{"formula": "monoclinic NiNb2Ti5Si8", "sg": "Pm", "case": "+2% (001) biaxial strain, out-of-plane dimension fixed", "xc": "r²SCAN", "calculated bandgap energy [eV]": 0.00}
{"formula": "rhombohedral CsTe2O6", "sg": "R-3m", "xc": "MACE-MPA-0 (machine-learned potential)", "remark": "doubtful", "atomic volume [Å³/atom]": 16.4, "experimental value": "volume = 15.51 Å³/atom (110 K, diffraction)"}
{"formula": "CuPt-ordered InGaP2", "sg": "R3m", "case": "at 4.5 GPa", "xc": "GGA-PBEsol", "remark": "without LO-TO splitting", "highest-frequency Γ mode without LO–TO splitting [cm-1]": 379, "experimental value": "InGaP2 (alloy, F-43m) at ambient pressure: highest zone-centre phonon = 372 cm⁻¹ (infrared transmission)"}
{"formula": "In", "sg": "I-43d", "case": "-3% biaxial strain in the (001) plane", "xc": "GGA-PBEsol", "D(E) averaged from about 0.2 eV below to about 0.2 eV above E_F [states/eV per atom]": 0.487, "mean in-plane normal stress in the tension-positive convention [GPa]": -0.843}
{"formula": "O1-NiO2", "sg": "P-3m1", "case": "biaxial ε_∥ = -1.5%, (0001) plane", "xc": "GW (G₀W₀@PBE)", "calculated minimum direct band gap [eV]": 1.833}
{"formula": "cubic WRb2Cl6", "sg": "Fm-3m", "xc": "PW91", "atomic volume [Å³/atom]": 29.5, "experimental value": "volume = 27.42 Å³/atom (293 K, diffraction)"}
{"formula": "Ge2SSe", "case": "ultrathin sheet, +1% in-plane uniaxial strain perpendicular to the shortest lattice vector", "xc": "GGA-PBEsol", "ionization potential [eV]": 4.44}
{"formula": "Na3OI", "sg": "Pm-3m", "xc": "GGA-PBE", "lowest Γ-point phonon frequency excluding acoustic modes (imaginary reported as negative) [cm-1]": 95.36, "relative permittivity ε_r (electronic contribution, averaged over directions)": 3.669, "directionally averaged long-wavelength refractive index": 1.915, "signed birefringence (n_ε − n_ω)": 0.000}
{"formula": "In3GaN4", "sg": "P-43m", "xc": "revPBE", "remark": "doubtful: so small a gap may close between the k-points", "calculated bandgap energy [eV]": 0.05}
{"formula": "cubic TiO2", "sg": "Fd-3m", "xc": "PET-OMAD-S (machine-learned potential)", "atomic volume [Å³/atom]": 24.1, "experimental value": "TiO2 (P42/mnm): volume = 10.41 Å³/atom (diffraction)"}
{"formula": "Sr2Mn2O5", "sg": "Pbam", "case": "-0.75% biaxial strain in the (010) plane", "xc": "GGA-PBEsol", "remark": "not the ground state", "max. atomic spin moment m_s [Bohr magnetons]": 3.433, "E(ε) − E(0) [meV/atom]": 1.097, "mean in-plane normal stress in the tension-positive convention [GPa]": -1.787, "experimental value": "unstrained Sr2Mn2O5 (Pbam): ordered moment = 3.44 μB (for Mn, 20 K, neutron powder diffraction)"}
{"formula": "cubic AlMoWCu", "sg": "F-43m", "xc": "LDA", "D(E) averaged from about 0.2 eV below to about 0.2 eV above E_F [states/eV per atom]": 0.550, "average Fermi velocity [10⁵ m/s]": 5.203}